DFT results

According to r2SCAN+D4, a (-111)-oriented surface of triclinic Cl2 S2 V1 (space group P-1) has a surface energy of 0.2 J/m2.
According to r2SCAN+rVV10, a (120)-oriented surface of orthorhombic Hg4 S3 Te1 (space group Pmn21) (remark: perhaps lowered by a distortion) has a surface energy of 0.3 J/m2.
According to r2SCAN, NiAuSb4 (space group P21/c) has a net moment of 0.0 μB/atom.
At the r2SCAN+rVV10 level, orthorhombic barium zinc oxide (space group Cmcm) shows a net moment of 0.0 μB/atom.
At the r2SCAN+rVV10 level, cubic Ba2 C3 Cs2 O9 (space group I213) shows a shear modulus of 16 GPa and a Young's modulus of 43 GPa.
According to r2SCAN, a (213)-oriented surface of tetragonal Fe1 Ir3 (space group I4/mmm) has a work function of 4.9 eV.
At the HSE06 level, BiNbO4 (space group Pnna) shows a computed least direct gap of 4.53 eV, a density of 7.24 g/cm³ and an energy above competing phases of -37 meV/atom. In the lab, BiNbO4 (P-1) shows a band gap of 3.36 eV (powder, diffuse reflectance). In the lab, BiNbO4 (phase not stated) shows a density of 7.297 g/cm³ (from XRD lattice parameters).
According to r2SCAN, orthorhombic B2 Mo1 Ti1 (space group Amm2) has an elongation of the equilibrium shape of 1.01, a flatness of the equilibrium shape of 1.07, a share of the equilibrium shape on its main form of face of 48 %, a mean surface energy of the equilibrium shape of 3.411 J/m², a formation energy of a 5 nm particle of -0.584 eV per atom and a sphericity of the equilibrium shape of 0.94.
According to r2SCAN, tetragonal Hg1 Mg1 Te2 (space group I-42d) has a binding energy of a hydrogen-like donor of 10.5 meV, an orbital radius of a hydrogen-like donor of 51.8 Å and a static permittivity that screens a point charge of 13.2.
At the an optimally tuned hybrid (PBE-based) level, trigonal Bi4 Mg1 Te7 (space group P-3m1) shows a tuned share of exact exchange at short range of 21.1 % and a spread of the Wannier function that it's tuned on of 6.25 Å².
At the r2SCAN level, KNa2BN2 (space group I4/mmm) shows an electronic permittivity by r2SCAN of 3.01.
According to r2SCAN, Ni2SiO4 (space group Fd-3m) has a bulk modulus of 227 GPa. As measured, Ni2SiO4 (Fd-3m) has a bulk modulus of 227 GPa (spinel, isothermal, K' fixed at 4).
At the r2SCAN+rVV10 level, cubic Ge4 Li1 Mg8 (space group Pm-3m) (remark: with most of the surface rearranged) shows an elongation of the equilibrium shape of 1, a flatness of the equilibrium shape of 1, a share of the equilibrium shape on its main form of face of 64 %, a mean surface energy of the equilibrium shape of 0.771 J/m², a formation energy of a 5 nm particle of -0.159 eV per atom and a sphericity of the equilibrium shape of 0.96.
At the r2SCAN+rVV10 level, monoclinic As12 Br1 Cd8 Sb4 Sn8 (space group P2) (ISPIN = 1) shows a density of 5.66 g/cm³, a cohesive energy of 2.74 eV/atom and a states at Fermi level of 0.052 per eV per atom.
According to r2SCAN+U+rVV10, triclinic Si2 Te1 (space group P-1) has a bulk modulus of 32 GPa.
According to r2SCAN, a (201)-oriented surface of monoclinic Hf1 Mo2 Nb6 (space group C2/m) has a surface energy of 2.5 J/m2.